Calculated properties

PdCs2S2 (space group Immm); SCAN; formation energy -1.08 eV/atom
2H-CrS2 (space group P63/mmc), +3.6% shear strain between [11-20] and [0001]; rVV10; energy relative to the unstrained cell 0.466 meV/atom; shear stress 0.228 GPa
InNi2AgSb (space group P3m1); PBEsol; elastic constant C33 186.4 GPa; elastic constant C44 52.10 GPa; Drude plasma energy (mean over directions) 4.806 eV; Drude plasma energy (in the basal plane) 5.405 eV; Drude plasma energy (along c) 3.299 eV; resistivity times mean free path, ρλ (mean over directions) 14.20 10⁻¹⁶ Ω m²
ordered Ge0.125Si0.875 (space group I-42m), biaxially strained by +1% in the (001) plane; r²SCAN; lattice constant a 5.520 Å; lattice constant c 10.85 Å; density 2.705 g/cm³; mean distance to the nearest neighbour 2.369 Å; shortest distance from Ge to its first shell of neighbours 2.407 Å; longest distance from Ge to its first shell of neighbours 2.407 Å
AgCa2 (space group I4/mcm); r²SCAN; formation energy -0.22 eV/atom
HfAgPtZn (space group I-4m2); WC; density of states within about 0.2 eV of the Fermi level 0.536 states/eV per atom; mean Fermi velocity 5.138 10⁵ m/s
InAg2PdCo (space group P3m1), biaxially strained by +2.4% in the (0001) plane; LDA (VWN); density of states within about 0.2 eV of the Fermi level 1.384 states/eV per atom; spin polarisation near the Fermi level -73.96 %; largest spin moment on one atom 1.818 μB
MoP (space group P-6m2); PET-OMAD-S (machine-learned potential); volume 14.1 Å³/atom; vs experiment: volume = 14.35 Å³/atom (diffraction)
SnHfSe2Te2 (space group P-3m1), uniaxially strained by -1.2% along [0001]; r²SCAN+D3(BJ); lowest optical phonon at the zone centre (negative if imaginary) 23.38 cm⁻¹
LaYIr4 (space group F-43m); PBEsol (remark: without LO-TO splitting); highest zone-center phonon frequency 211 cm-1
CuAu2Pt3 (space group P-3m1), uniaxially strained by -0.5% along [1-100]; PBEsol; lowest optical phonon at the zone centre (negative if imaginary) 30.01 cm⁻¹
LaZn4Si3 (space group P4/mmm); PET-OMat-S (machine-learned potential); formation energy -0.24 eV/atom